Computed values

GaIn$_{3}$N$_{7}$Sc$_{3}$ (R3m); PET-OMAD-S (machine-learned potential); volume per atom 12 A^3/atom
AgAsGa$_{2}$S$_{2}$ (I$\bar{4}$m2), under an applied pressure of 1 GPa; DFT-r2SCAN; volume per atom 22 A^3/atom
Pb2ScNbO6 (R-3); SevenNet-l3i5 (machine-learned potential); volume per atom 14 A^3/atom
HfN$_{6}$Nb$_{5}$ (P$\bar{6}$m2); r2SCAN+SOC; volume per atom 11 A^3/atom
Sr3MgO4 (Cmmm); MACE-MPA-0 (machine-learned potential); volume per atom 16 A^3/atom
zinc-blende indium phosphide (F$\bar{4}$3m), (110)-plane biaxial strain: -1%; DFT (LDA); volume per atom 25 A^3/atom [experiment: unstrained InP (F-43m): volume = 25.03 Å³/atom (diffraction)]
MoPt$_{3}$ (Pmmn), (100)-plane biaxial strain: +1.6%; PET-OMat-S (machine-learned potential); volume per atom 16 A^3/atom
AgF$_{2}$K (P6$_{3}$/mmc), (11$\bar{2}$0)-plane biaxial strain: -1.5%; DFT-r2SCAN; volume per atom 16 A^3/atom
NaYW2O8 (I-4); DFT-HSE06; volume per atom 13 A^3/atom
Cd5S4Te (R3m); DFT-PBEsol; volume per atom 26 A^3/atom
Ruddlesden-Popper Ba$_{2}$O$_{4}$Zr, (001)-plane biaxial strain: -3%; DFT-r2SCAN; volume per atom 16 A^3/atom [experiment: unstrained Ba2O4Zr (I4/mmm): volume = 17.16 Å³/atom (diffraction)]
ScSb3Se2Te4 (R3m); r2SCAN+rVV10; volume per atom 30 A^3/atom
C$_{2}$Nb$_{2}$Ti (R$\bar{3}$m); DFT-PBEsol; volume per atom 12 A^3/atom
KYO2 (P63/mmc); DFT-r2SCAN; volume per atom 16 A^3/atom
Ru$_{2}$VZn (P4/mmm), under an applied pressure of 16 GPa; DFT-r2SCAN; volume per atom 13 A^3/atom
cubic SrTiO3 (Pm-3m); TM; volume per atom 12 A^3/atom [experiment: volume = 11.91 Å³/atom (diffraction)]